First-principles data

| compound | space group | system | measured | functional | remark | result |
|---|---|---|---|---|---|---|
| Fe2PtNi5 | Pmmm | - | - | EAM (force field) | - | bulk modulus 175 GPa |
| ordered HgSe0.5Te0.5 | R3m | - | - | PBEsol | doubtful | VRH shear modulus G 12.13 GPa; VRH-averaged elastic modulus E 33.60 GPa; elastic constant C11 67.68 GPa; elastic constant C33 75.41 GPa; elastic constant C44 11.41 GPa; polycrystalline transverse sound velocity 1.252 km/s |
| AlBNAs | Cm | fixed AlBNP cell | - | optB88-vdW | - | DOS within ~0.2 eV of E_F 0.134 states/eV per atom |
| CoCu3 | Pmmm | (001) biaxial strain, ε = +2% | - | PBEsol | - | a-axis length 2.503 Å; b-axis length 3.671 Å; lattice parameter c 4.960 Å; density ρ 9.091 g/cc; mean nearest-neighbour distance 2.464 Å; shortest bond length from Cu to its first coordination sphere 2.449 Å |
| ScNiBi | F-43m | on the lattice of ScNiSb | - | MACE-MPA-0 (machine-learned potential) | - | lowest optical phonon frequency at Γ (imaginary shown as negative) 191.5 cm-1 |
| perovskite-type LaRh3B | - | +2.25% [001] uniaxial strain, lateral dimensions fixed | - | MACE-MPA-0 (machine-learned potential) | without LO-TO splitting | ω_max(Γ) 407 cm-1 |
| CuInS2 | P63/mmc | - | CuInS2 (I-42d): formation enthalpy -221.7 kJ/mol | PBE | - | E_form -0.4 eV/atom |
| BiInTe3 | - | two-dimensional (2D) nanosheet | - | PBEsol | doubtful | E_vac − E_CBM 4.1 eV |